DFT results

Ba2Sb3 in Immm
functional: r2SCAN+rVV10
400–700 nm absorption cross section per volume of a sphere in water in the small-particle limit: 13 μm²/μm³
700–1350 nm absorption cross section per volume of a sphere in water in the small-particle limit: 3.5 μm²/μm³

tetragonal La<sub>2</sub>CuN<sub>2</sub>F<sub>2</sub> in #139
functional: DFT (r2SCAN)
principal EFG component V<sub>zz</sub> at the La site: -2.74 ×10²¹ V/m²
EFG asymmetry parameter η at the La site: 0.00
magnitude of the La quadrupole coupling constant: 13.6 MHz
highest La NQR frequency: 2.92 MHz
principal EFG component V<sub>zz</sub> at the Cu site: 6.18 ×10²¹ V/m²
EFG asymmetry parameter η at the Cu site: 0.00

tetragonal HfZr<sub>2</sub>Ga<sub>2</sub> in #127
functional: DFT (r2SCAN)
modulus of rigidity (G): 74.1 GPa
Young's modulus: 185 GPa
Poisson coefficient: 0.25
ρ: 8.44 g/cm3
bulk modulus −V(∂P/∂V): 121 GPa
universal elastic anisotropy index: 0.81

triclinic MgV<sub>5</sub>O<sub>10</sub> in #1
functional: r2SCAN+U shifted to the HSE06 gap
refractive index in the long-wavelength limit: 2.52
ε<sub>inf</sub>: 6.35
index of refraction n for 589 nm light: 3.01
birefringence in the long-wavelength limit: 0.564
birefringence value (Δn) at λ = 589 nm: 1.679
lowest photon energy with direct absorption coefficient α<sub>dir</sub> ≥ 1 μm⁻¹: 1.88 eV

Ti3V2Zn in P4/mmm
functional: DFT (r2SCAN)
enthalpy of formation: -0.13 eV atom⁻¹

orthorhombic CoInZrSe<sub>3</sub> in #63
functional: DFT (r2SCAN)
ΔE to next VB (same spin): 0.24 eV

Lu3Mn3Ga2Si in P-62m
functional: DFT (r2SCAN)
Im ε<sub>inter</sub> at ħω = 3 eV: 11
Im ε<sub>inter</sub> at ħω = 5 eV: 7.7

tetragonal MgHfIrPt in #119
functional: DFT (r2SCAN)
electronic DOS at the Fermi energy: 0.23 per eV per atom

PdRhTe3 in Cmc21
functional: DFT (r2SCAN)
per-atom electron population of the occupied Te(5p) states: 4.0
centre of gravity of the occupied Te 5p states with respect to the Fermi energy: -4.05 eV

Cs4AuH3 in Pmmm
functional: r2SCAN+rVV10
electron effective mass: 0.42 m_e

BeO in F-43m
functional: DFT (r2SCAN)
average QTAIM charge of Be: 1.75 e
average QTAIM charge of O: -1.75 e

C14H17N5 in P-1
functional: r2SCAN+rVV10 shifted to the HSE06 gap
lowest photon energy with direct absorption coefficient α<sub>dir</sub> ≥ 1 μm⁻¹: 3.65 eV
theoretical blueshift of the absorption onset from the bandgap: 0.00 eV
lowest photon energy with direct absorption coefficient α<sub>dir</sub> ≥ 10 μm⁻¹: 3.92 eV
direct absorption coefficient at 589 nm: 0.00 per μm
limiting efficiency of a 0.5-micrometre-thick solar cell based on the direct absorption spectrum: 0.7 %

tetragonal Hf<sub>2</sub>TiNi<sub>9</sub> in #123
functional: DFT (r2SCAN)
principal EFG component V<sub>zz</sub> at the Ti site: -0.04 ×10²¹ V/m²

monoclinic Pb<sub>2</sub>Ga(SeO<sub>3</sub>)<sub>2</sub>BrF<sub>2</sub> in #4
functional: DFT (r2SCAN)
per-atom electron population of the occupied O(2p) states: 4.8
occupied O 2p band centre relative to the VBM: -3.01 eV
per-atom electron population of the occupied F(2p) states: 5.6
occupied F 2p band centre relative to the VBM: -3.57 eV

rhombohedral TlAcI in #166
functional: hybrid DFT (HSE06)
theoretical energy band gap: 0.62 eV

monoclinic RbPaI<sub>6</sub> in #12
functional: r2SCAN+rVV10 shifted to the HSE06 gap
589 nm refractive index for polarization 16° off the c-axis: 2.23
refractive index n along [010] at λ = 589 nm: 2.25
principal refractive index at 589 nm (30° from a): 2.26

δ1-LiZnPO<sub>4</sub>
functional: r2SCAN shifted to the HSE06 gap
refractive index in the long-wavelength limit: 1.59
ε<sub>inf</sub>: 2.53
index of refraction n for 589 nm light: 1.60
birefringence in the long-wavelength limit: 0.006
birefringence value (Δn) at λ = 589 nm: 0.006
Abbe number: 75

tetragonal Ba<sub>4</sub>SnP in #123
functional: DFT (r2SCAN)
400–700 nm absorption cross section per volume of a sphere in water in the small-particle limit: 13 μm²/μm³
700–1350 nm absorption cross section per volume of a sphere in water in the small-particle limit: 4.4 μm²/μm³

orthorhombic Y<sub>2</sub>Cu<sub>2</sub>Si<sub>3</sub> in #63
functional: DFT (r2SCAN)
electronic DOS at the Fermi energy: 0.21 per eV per atom

tetragonal Ca<sub>2</sub>RuIr<sub>3</sub>Si<sub>4</sub> in #115
functional: DFT (r2SCAN)
L*: 78
a* (CIELAB colour): -1
b*: 3
C* (CIELAB color): 3

monoclinic C<sub>10</sub>H<sub>12</sub>Se<sub>4</sub> in #14
functional: r2SCAN+rVV10
avg. Bader vol. (C): 11.2 Å^3
avg. Bader vol. (H): 6.4 Å^3
avg. Bader vol. (Se): 28.4 Å^3

hexagonal YCo<sub>3</sub>B<sub>2</sub> in #191
functional: DFT (r2SCAN)
volume per atom: 10.8 Å³/atom
experiment: volume 11.01 Å³/atom (diffraction)

Cs2CrIF6 in I4/mmm
functional: r2SCAN+U
principal EFG component V<sub>zz</sub> at the Cs site: 1.88 ×10²¹ V/m²
EFG asymmetry parameter η at the Cs site: 0.00
magnitude of the Cs quadrupole coupling constant: 0.156 MHz
highest Cs NQR frequency: 0.033 MHz
principal EFG component V<sub>zz</sub> at the Cr site: 9.74 ×10²¹ V/m²
EFG asymmetry parameter η at the Cr site: 0.00

Cs3NaPt2(CN)8·3H2O in C2/c
functional: r2SCAN+rVV10 shifted to the HSE06 gap
lowest photon energy with direct absorption coefficient α<sub>dir</sub> ≥ 1 μm⁻¹: 3.17 eV
theoretical blueshift of the absorption onset from the bandgap: 0.00 eV
lowest photon energy with direct absorption coefficient α<sub>dir</sub> ≥ 10 μm⁻¹: 3.21 eV
direct absorption coefficient at 589 nm: 0.00 per μm
limiting efficiency of a 0.5-micrometre-thick solar cell based on the direct absorption spectrum: 3.0 %